First-principles data

ZrSeS (No. 156)
functional: diffusion Monte Carlo on cohesion (with LDA's fixed nodes)
E_coh (DMC): 5.513 eV/atom

NaZn₂GaSe₄ (No. 82), (102) surface plane
functional: r2SCAN+rVV10
surface energy per unit area: 0.4 J m⁻²

HfSiS (No. 129)
functional: DFT-r2SCAN
volume: 17 A^3/atom
observed: volume = 16.52 Å³/atom (diffraction)

Ba₃Sc₂O₅Te (No. 123)
functional: AFQMC on cohesion (against r2SCAN)
cohesive energy correction ΔE_coh from AFQMC: -0.13 eV/atom

Ag3BiTe3 (R-3)
functional: r2SCAN+rVV10
magnetization M: 0.0 μB/atom

Mn₁₂Ge₅ (No. 155), (01-12) surface plane
functional: DFT-r2SCAN
surface energy per unit area: 1.3 J m⁻²

U₃O₈(OH)₂ (No. 2)
functional: DFT-HSE06
computed minimum direct band gap: 4.08 eV

Na₂PdSe₂ (No. 36)
functional: HSE06+D3
volume: 21 A^3/atom

TlAuS₂ (No. 127)
functional: DFT-HSE06
volume: 26 A^3/atom

Na2MgBr4 (Cmmm), (201) surface
functional: DFT-r2SCAN
ionization potential (IP): 6.9 eV

Ag₂AsSe₃ (No. 2)
functional: DFT-r2SCAN
density: 5.93 g/cm^3
decomposition energy ΔEd (compound minus competing phases): 31 meV/atom
cohesive energy (E_coh): 2.81 eV/atom

ZrFe₅Si₃ (No. 176)
functional: DFT-r2SCAN
rigidity modulus: 66 GPa
tensile modulus: 172 GPa